DFT results

Crystal  Space group  System  lab value  Functional  Volume [Å³/atom]
CaRuPb2O6  R-3  R-3 order with 57% unlike pairs  -  MACE-MPA-0 (machine-learned potential)  14
Ag2ZnGa2S5 (silver zinc gallium sulfide)  Cm, #8  -1% (001) biaxial strain  -  PET-MAD-S 1.6 (machine-learned potential)  21
FeCo3Ge (iron cobalt germanide)  Cmcm, #63  under an applied pressure of 6 GPa  -  r2SCAN+rVV10  11
ZnLi2SiTe4  P1, #1  -  -  PBEsol  28
SrCa3Po4  Pm-3m  +1.5% biaxial strain in the (110) plane  -  HSE06  37
Rb2AgBr7 (rubidium silver bromide)  I4/mmm, #139  -  -  HSE06  37
Ta3WB3  R3m  at 6 GPa  -  MACE-MPA-0 (machine-learned potential)  13
Sr2GaNbO6 (strontium gallium niobium oxide)  I4/m, #87  -  -  MACE-MPA-0 (machine-learned potential)  13
CuSn2Te3 (copper tin telluride)  Immm, #71  under uniaxial strain of +3.6% in the [100] direction  -  PBEsol  27
intermetallic LaLiCu2Ni2  P-3m1, #164  +2% (10-10) biaxial strain  -  N12  16
Nb5C4N  R-3m  -  -  HSE06  11
intermetallic CoPt3Ni4  Imm2, #44  +1% (100) biaxial strain  -  PBEsol  12
C3H9ClPb  P21/m  -  -  r2SCAN+D3(BJ)  12
NiCu4Si2S7  C2, #5  under an applied pressure of 1.5 GPa  NiCu4Si2S7 (C2) at ambient pressure: volume 17.69 Å³/atom (diffraction)  r2SCAN  17
P  Immm, #71  under an applied pressure of 4 GPa  P (Cmce) at ambient pressure: volume 19.03 Å³/atom (293 K, diffraction)  optB88-vdW  15
SnY4SbS2  P2/m, #10  -0.8% (010) biaxial strain  -  PBEsol  24
Ga5InP2Sb4  P3m1, #156  under an applied pressure of 2 GPa  -  PBEsol  26
Ag3TlZrS4 (silver thallium zirconium sulfide)  P-43m, #215  +0.5% (001) biaxial strain  -  HSE06  28
C10H4F2O2Se  Pnma, #62  -  -  r2SCAN+D3(BJ)  11
intermetallic Fe5CoRh2  I4/mmm, #139  -1.5% (001) biaxial strain  -  r2SCAN  12
Mg4La2AuAg  Amm2  +2.4% biaxial strain in the (010) plane  -  PET-MAD-S 1.6 (machine-learned potential)  25
SbInO3  Pnma, #62  -  -  GAM  14
Cu3Tl2SeS  R3m  -  -  PBEsol  20
CdPb4S2Se3  R-3m, #166  -  -  r2SCAN  27